Y3OsZn2 (space group P4/mmm) / GGA-PBEsol / mass per unit volume: 7.769 g/cm3 / average nearest-neighbor distance: 2.974 Å / a-axis length: 3.449 Å / lattice parameter c: 10.56 Å / average distance from the Os site to its 8 nearest neighbors: 2.928 Å
ordered SnSe0.5Te0.5 (space group R-3m) / r²SCAN+SOC (remark: doubtful: it includes the strain energy of another functional's geometry) / E_form: -0.3 eV atom⁻¹
cubic TiS2 (space group Fd-3m), -2.25% biaxial strain in the (110) plane / LDA (remark: without LO-TO splitting) / ω_max(Γ): 406 cm-1
N6 Nb3 Ta2 Ti1 (space group P3m1) / HSE / density of states within about 0.4 eV of the Fermi energy: 0.200 states/eV per atom
Al3 Ga1 Sr1 Y1 (space group R3m) / SevenNet-l3i5 (machine-learned potential) / transverse sound velocity vt of the polycrystalline aggregate: 2.390 km s⁻¹ / Debye temperature from elastic constants: 286.4 K
cuprite (Cu2O) / PET-OMat-S (machine-learned potential) / volume: 13 Å^3/atom [observed: volume = 12.96 Å³/atom (diffraction)]
Cs1 Rh1 Se2 (space group R-3m) / revTPSS / volume: 25 Å^3/atom
BaTeSe2 (space group P4mm), +2% biaxial strain in the (001) plane, other dimensions held / BEEF-vdW / energy relative to the unstrained structure: 9.559 meV atom⁻¹ / average in-plane stress (σxx + σyy)/2 (tensile > 0): 2.239 GPa
ordered Sc0.5In0.25Al0.25N (space group R-3m), -1.5% biaxial strain in the (0001) plane / r²SCAN (remark: without LO-TO splitting) / ω_max(Γ): 713 cm-1
Al1 Ca2 Ga1 O5 (space group Cm) / MN15 / calculated energy gap: 6.5 eV
Cu1 Ga1 Se2 (space group I-42d), on the lattice of CuInSe2 / r²SCAN (remark: doubtful: the gap is so narrow that the bands may be crossed or inverted) / calculated energy gap: 0.1 eV [observed: unstrained Cu1 Ga1 Se2 (chalcopyrite, I-42d): band gap = 1.67 eV (direct)]
211 MAX phase Nb2AlC / AM05 / E_form: -0.6 eV atom⁻¹
PdSe (space group P42/mmc), at 6 GPa / vdW-DF2 / density of states within about 0.2 eV of the Fermi energy: 0.501 states/eV per atom / average electron speed at the Fermi level: 2.497 10⁵ m/s
Ge3 Pb1 Sn2 Te6 (space group P1) / GW (G0W0@PBEsol) / calculated energy gap: 0.4 eV
ordered Sc0.5In0.5YN2 (space group C2/m) / r²SCAN / mass per unit volume: 6.118 g/cm3 / average nearest-neighbor distance: 2.338 Å / a-axis length: 11.01 Å / cell parameter along the b axis: 3.368 Å / lattice parameter c: 5.845 Å / lattice parameter β (conventional cell): 99.80 degrees
Sc3Al2AgSe8 (space group R3m) / PET-MAD-S 1.6 (machine-learned potential) / E_form: -1.4 eV atom⁻¹
MgZnSn2Se3Te (space group Cm) / HSE / directionally averaged hole effective mass (harmonic mean): 0.288 m_e
Ni1 Sn2 (space group Fm-3m) / r²SCAN / room-temperature resistivity: 8 μΩ·cm
BaZrAg (space group P4/nmm) / HSE / bulk modulus B0: 23 GPa
ordered RbLiCdSe1.5S0.5 (space group C2) / GGA-PBEsol / directionally averaged hole effective mass (harmonic mean): 0.516 m_e / Hill-averaged shear modulus GH: 13.02 GPa / modulus of elasticity (Hill average): 33.27 GPa / maximum zone-centre vibrational frequency of the computational cell: 344.6 cm-1 / excess enthalpy over a mechanical mixture of I-4m2 RbLiCdS2 and I-4m2 RbLiCdSe2: 2.401 meV atom⁻¹ / Poisson's ratio (Hill): 0.277
SrCaHgF6 (space group Imm2) / SevenNet-0 (machine-learned potential) / volume: 15 Å^3/atom
ordered TiSe0.5S0.5 (space group Imma), on the lattice of Zr2SeS / GGA-PBEsol (remark: doubtful) / density of states within about 0.2 eV of the Fermi energy: 1.016 states/eV per atom
rhombohedral Bi2Se3, -3% uniaxial strain along [0001] / r²SCAN+D3(BJ) / lowest optical phonon frequency at Γ (imaginary shown as negative): 41.72 cm-1
BaMg2AgAu (space group I4mm) / vdW-DF / E_form: -0.5 eV atom⁻¹
SnGe3C2 (space group Cm), at 2 GPa / r²SCAN / volume: 16 Å^3/atom
Al6 Mn1 Re1 Rh4 (space group I4/mmm) / revTPSS (remark: doubtful: it includes the strain energy of another functional's geometry) / excess enthalpy over a mechanical mixture of P4/mmm MnRh2Al3 and P4/mmm ReRh2Al3: -26.45 meV atom⁻¹
3R-WS2 (space group R3m) / r²SCAN / calculated energy gap: 1.3 eV [observed: optical gap = 2.07 eV (3R)]
Hf5 Ni3 (space group P4/mmm) / vdW-DF3-opt2 / density of states within about 0.2 eV of the Fermi energy: 0.913 states/eV per atom
ordered Hg0.5Zn0.5S0.5Te0.5 (space group I212121) / Stillinger-Weber (force field) / lowest optical phonon frequency at Γ (imaginary shown as negative): 72.51 cm-1
Au2 Mg1 Sc1 Si2 (space group P-6m2) / GGA-PBEsol / elastic stiffness c33: 146.8 GPa / elastic stiffness c44: 56.11 GPa / Poisson's ratio (Hill): 0.279 / longitudinal sound speed in the polycrystalline material: 4.800 km s⁻¹ / transverse sound velocity vt of the polycrystalline aggregate: 2.657 km s⁻¹ / Debye temperature from elastic constants: 341.7 K
SrAl (space group P63/mmc) / LDA (remark: doubtful) / density of states within about 0.2 eV of the Fermi energy: 0.567 states/eV per atom
Hf1 Pt2 Se8 Sn1 (space group P2/m), +2.4% uniaxial strain along [100] / rVV10 / lowest optical phonon frequency at Γ (imaginary shown as negative): -54.33 cm-1